Calculated properties

Na2Li2HfO4 in C2/m by RS-DDH+SOC -> calculated band gap 6.25 eV
Mg7In in Fm-3m by rSCAN -> calculated band gap 0.00 eV
InGa3N4 in P-43m, +2% uniaxial strain along [110] by HSE06 hybrid DFT -> calculated band gap 2.03 eV [measured: InGa3N4 (alloy, P63mc): band gap = 2.55 eV (film, 105 nm, 295 K, optical transmission)]
Cs5RbCl2Br4 in C2/m by HSE12 -> calculated band gap 5.88 eV
ZrVGe in P4/nmm by DFT (PBEsol) -> calculated band gap 0.00 eV
Hf3TiIn in Imm2, +3% uniaxial strain along [100], other dimensions held by DFT (PBEsol) -> calculated band gap 0.00 eV
ScSbSe in I4/mmm by DFT (PBEsol) -> calculated band gap 0.00 eV
K4HClBr2 in P2/m, +2.25% biaxial strain in the (001) plane, other dimensions held by PBEsol+D3 -> calculated band gap 3.70 eV
MnSnAl in P42/mmc, lattice parameters set to MnGaAl values by HSE12s -> calculated band gap 0.00 eV
MoNi in Pmma by WC -> calculated band gap 0.00 eV
ZnSm2Y in P4mm by HISS -> calculated band gap 0.00 eV
β-beryllium oxide, -2% uniaxial deformation along [110] by HSE06 hybrid DFT -> calculated band gap 9.23 eV [measured: unstrained BeO (P63mc): band gap = 10.6 eV]
AgCd2AlSe4 in I-42m by HSE06 hybrid DFT -> calculated band gap 1.81 eV
Na2LiO3 in Cm by GW (G₀W₀@HSE06) -> calculated band gap 5.44 eV
MgHg3S2Se2 in R3m, lattice parameters set to MgCd3S2Se2 values by CAM-B3LYP+SOC -> calculated band gap 2.67 eV
delafossite palladium cobaltate in R-3m by HISS+SOC -> calculated band gap 0.00 eV [measured: band gap = 0 eV (delafossite, metallic, no gap)]